Simulation summary

Sr$_2$N in #166
functional: LDA
density of states within about 0.2 eV of the Fermi level: 0.303 states/eV per atom
mean Fermi velocity: 4.889 10⁵ m/s

NiCoTiSi$_6$ in #156, +2% [1$\bar{1}$00] uniaxial strain
functional: PBEsol
lattice constant a: 3.707 Å
lattice constant c: 10.71 Å
density: 4.418 g/cm³
mean distance to the nearest neighbour: 2.315 Å
shortest distance from Ti to its first shell of neighbours: 2.587 Å
longest distance from Ti to its first shell of neighbours: 2.829 Å

TaMo3S8 in P-6m2, +1.5% uniaxial strain along [0001]
functional: LDA
density of states within about 0.4 eV of the Fermi level: 0.174 states/eV per atom

Ru, biaxially strained by -3.6% in the (11$\bar{2}$0) plane
functional: GFN1-xTB (tight binding)
lowest optical phonon at the zone centre (negative if imaginary): 178.9 cm⁻¹

Sc$_2$AlLaO$_6$ in #164
functional: HSE06
calculated smallest direct gap: 4.689 eV

Ta$_2$LaKO$_6$ in #123, with the lattice vectors of KLaV$_2$O$_6$
functional: PBE
density of states within about 0.2 eV of the Fermi level: 0.255 states/eV per atom

AlB5N6 in Cm, -2.4% biaxial strain in the (100) plane
functional: LDA
volume: 6.2 Å³/atom

Ga8P7As in R3, -1% biaxial strain in the (0001) plane
functional: SevenNet-l3i5 (machine-learned potential)
volume: 19.3 Å³/atom

ZrHfC$_2$ in #166, biaxially strained by -1.5% in the (0001) plane
functional: PBEsol
volume: 12.2 Å³/atom

Ga$_2$In$_3$P$_5$ in #119, under uniaxial strain of +2.4% in the [100] direction, other dimensions fixed
functional: GFN1-xTB (tight binding)
energy relative to the unstrained cell: 4.989 meV/atom
uniaxial stress, positive in tension: 2.658 GPa

SnZnPbSe$_4$ in #82
functional: rev-vdW-DF2
calculated smallest direct gap: 1.162 eV

InFeO3 in R32, +3% uniaxial strain along [0001]
functional: PBE
mean transverse strain: -0.770 %

Mg2LuTaO6 in P4/mmm
functional: PBEsol
lowest optical phonon at the zone centre (negative if imaginary): -324.2 cm⁻¹

CsAsTe$_2$ in #127
functional: r2SCAN
density of states within about 0.2 eV of the Fermi level: 0.655 states/eV per atom

Mn$_2$In$_2$Ca$_4$O$_{11}$ in #123
functional: PET-OMat-S (machine-learned potential)
remark: not the ground state; without LO-TO splitting
highest zone-center phonon frequency: 847 cm-1

GaPb in #166
functional: optB86b-vdW
formation energy: 0.10 eV/atom

KTaO3 in Pm-3m
functional: PBE
mean electron effective mass: 0.40 m_e
lab value: electron mass = 0.8 m_e (perovskite, density-of-states, Seebeck coefficient)

Eu$_3$SrGe$_6$Si$_2$ in #5
functional: PBE+U
formation energy: -0.42 eV/atom

Ge$_4$Si in #74, biaxially strained by -1% in the (010) plane
functional: PBEsol
calculated band gap: 0.23 eV
lab value: unstrained Ge0.8Si0.2 (alloy, Fd-3m): band gap = 0.86 eV (single crystal)

SnAuCu$_2$ in #216
functional: PBE
remark: without LO-TO splitting
highest zone-center phonon frequency: 152 cm-1

Sn$_2$NbS$_6$ in #164, P = 4 GPa
functional: LDA
density of states within about 0.2 eV of the Fermi level: 0.267 states/eV per atom

HfPbO$_3$ in #38
functional: MACE-MPA-0 (machine-learned potential)
volume: 14.6 Å³/atom
lab value: HfPbO3 (Pbam): volume = 14.12 Å³/atom (diffraction)

Ni$_2$CsAs$_6$O$_{18}$ in #8
functional: PBE+U
volume: 17.2 Å³/atom

FeCrAs$_2$ in #164
functional: LDA
remark: doubtful: it includes the strain energy of another functional's geometry
formation energy: -0.13 eV/atom

LiInBr2I2 in P2/m
functional: PBE+D3(BJ)
formation energy: -1.18 eV/atom

GaTe, isolated sheet
functional: PBE
electron affinity: 3.85 eV

CoFe$_5$ in #164
functional: PBEsol
remark: doubtful
net magnetic moment: 1.17 μB/atom

Zr$_2$TiLi in #25, P = 6 GPa
functional: PBE
density of states within about 0.2 eV of the Fermi level: 1.267 states/eV per atom
mean Fermi velocity: 2.433 10⁵ m/s

GaB$_5$N$_6$ in #189
functional: r2SCAN+D3(BJ)
remark: doubtful
mean electron effective mass: 0.72 m_e

CsSbSe$_2$ in #13
functional: PBE
hole mass (harmonic mean over directions): 1.839 m_e

In$_2$NiCo in #123, biaxially strained by +1% in the (100) plane
functional: WC
calculated band gap: 0.00 eV

alpha-As, -1.2% [1$\bar{1}$00] uniaxial strain
functional: LDA
volume: 20.4 Å³/atom
lab value: unstrained As (R-3m): volume = 21.53 Å³/atom (diffraction)